Computed values

Compound	Symmetry	System	measured	Method	Average volume per atom [Å^3/atom]
ordered SnS0.875Se0.125	Fmm2, no. 42	-	-	DFT (LDA)	23.0
PbSiGe2	P3m1, no. 156	at 6 gigapascals	-	PET-MAD-S 1.6 (machine-learned potential)	24.1
LaCu2Ge2	I4/mmm, no. 139	-	-	WC	17.7
B20 PtAl	P2_13, no. 198	at 8 gigapascals	-	optB88-vdW	14.4
TaTe2	P6_3/mmc, no. 194	-	TaTe2 (C2/m): volume 26.32 Å³/atom (diffraction)	PBE+D3(BJ)	25.3
BiSbS2	P3m1, no. 156	+1.2% (0001) biaxial strain	-	PET-OMat-S+D3(BJ) (machine-learned potential)	26.2
TiO2	Fd-3m, no. 227	-	TiO2 (P42/mnm): volume 10.40 Å³/atom (diffraction)	DFT-PBE	24.6
Ga4Al2N5P	P3m1, no. 156	-1.2% (0001) biaxial strain	-	DFT-PBE	12.4
Sn	P4/nmm, no. 129	uniaxial [001] strain of -2%	unstrained Sn (I41/amd): volume 27.06 Å³/atom (298 K, diffraction)	DFT (LDA)	26.7
ordered PbZr0.5Hf0.5O3	P4/mmm, no. 123	-	-	DFT-PBE	14.6
Ti3Sn	Fm-3m, no. 225	-	-	DFT (r2SCAN)	17.9
ordered Ta0.5Nb0.5Se1.5Te0.5	P3m1, no. 156	-	-	r2SCAN+rVV10	23.7